| Formula | Symmetry | Case | Functional | Result | experiment |
|---|---|---|---|---|---|
| Y5Rh2O12 | C2/m | at 8 GPa | r2SCAN | longest center-to-vertex distance in the Y coordination polyhedron 2.359 Å; relative volume change -4.357 % | - |
| BiTe₂I₄ | P1̄ | - | r2SCAN+D3(BJ) | cell volume per atom 43.1 Å3/atom | - |
| SnSi₃ | P4̄m2 | - | PBEsol | modulus of rigidity (Hill average) 45.97 GPa; polycrystalline Young's modulus (Hill) 114.7 GPa; C11 143.3 GPa; C12 30.43 GPa; C13 52.75 GPa; C33 122.0 GPa | - |
| CoIn₃ | P4₂/mnm | biaxially strained by +1.6% in the (100) plane | PET-MAD-S 1.6 (machine-learned potential) | cell volume per atom 20.8 Å3/atom | unstrained CoIn3 (P42/mnm): volume 20.68 Å³/atom (diffraction) |